DFT results

## B3NPAs (Cm), at 2.5 GPa
GGA-PBEsol results
lattice constant a: 15.86 Å
lattice constant b: 3.066 Å
lattice constant c: 5.322 Å
density: 4.145 g/cm³
mean distance to the nearest neighbour: 1.745 Å
shortest distance from As to its first shell of neighbours: 1.913 Å

## S2Se2SnTi, free-standing 2D crystal
GGA-PBE results
lattice constant a: 3.579 Å
lattice constant b: 6.498 Å
mean distance to the nearest neighbour: 2.544 Å
height between the outermost atoms: 3.247 Å

## orthorhombic Li4O12V3Zn3 (F222)
PBE+U results
lattice constant a: 5.496 Å
lattice constant b: 10.11 Å
lattice constant c: 16.55 Å

## monoclinic FeNi2O6Sb (P2_1/c)
PBE+U results
lattice constant a: 5.226 Å
lattice constant b: 5.319 Å
lattice constant c: 9.212 Å
β of the conventional cell: 123.6 °

## monoclinic ordered Si0.5Ge0.5 (Cc)
GGA-PBEsol results
lattice constant a: 7.839 Å
lattice constant b: 15.67 Å
lattice constant c: 6.786 Å
density: 3.931 g/cm³
mean distance to the nearest neighbour: 2.380 Å
β of the conventional cell: 125.3 °

## Ti6Co3Al7 (Pmm2), at 15 GPa
GGA-PBE results
lattice constant a: 3.675 Å
lattice constant b: 3.860 Å
lattice constant c: 15.08 Å
density: 5.069 g/cm³
mean distance to the nearest neighbour: 2.580 Å
shortest distance from Al to its first shell of neighbours: 2.504 Å

## hexagonal BeNaSb (P6_3/mmc), -1.6% biaxial strain parallel to (0001)
GGA-PBEsol results
lattice constant a: 4.074 Å
lattice constant c: 9.240 Å
density: 3.844 g/cm³
mean distance to the nearest neighbour: 2.667 Å
shortest distance from Na to its first shell of neighbours: 3.297 Å
longest distance from Na to its first shell of neighbours: 3.297 Å
observed: unstrained BeNaSb (Ni2In type, P63/mmc): a = 4.144, c = 9.32 Å (X-ray diffraction), density = 3.71 g/cm³ (directly measured density)

## HgCoAs2O7 (C2/c)
PBE+U results
lattice constant a: 14.99 Å
lattice constant b: 5.037 Å
lattice constant c: 9.304 Å
β of the conventional cell: 101.2 °

## monoclinic Ge2Ni3Pt3Si (Pm), -1.5% biaxial strain parallel to (001)
GGA-PBEsol results
lattice constant a: 6.146 Å
lattice constant b: 3.421 Å
lattice constant c: 6.366 Å
density: 13.15 g/cm³
mean distance to the nearest neighbour: 2.352 Å
shortest distance from Ge to its first shell of neighbours: 2.304 Å

## orthorhombic ordered W0.5Mo0.5N (Pmm2), uniaxial strain ∥ [100]: +0.75%
r²SCAN results
lattice constant a: 2.882 Å
lattice constant b: 2.864 Å
lattice constant c: 4.961 Å
density: 12.48 g/cm³
mean distance to the nearest neighbour: 2.172 Å
shortest distance from W to its first shell of neighbours: 2.153 Å

## tetragonal LaP2Ru2 (I4/mmm), -1.2% biaxial strain parallel to (110)
r²SCAN results
lattice constant a: 4.012 Å
lattice constant c: 10.82 Å
density: 7.684 g/cm³
mean distance to the nearest neighbour: 2.493 Å
shortest distance from Ru to its first shell of neighbours: 2.312 Å
longest distance from Ru to its first shell of neighbours: 2.312 Å
observed: unstrained LaP2Ru2 (ThCr2Si2-type tetragonal, I4/mmm): a = 4.025, c = 10.662 Å (powder X-ray diffraction)

## rhombohedral Au4InSn (R3)
GGA-PBEsol results
lattice constant a: 5.496 Å
lattice constant c: 13.34 Å
density: 14.57 g/cm³
mean distance to the nearest neighbour: 2.812 Å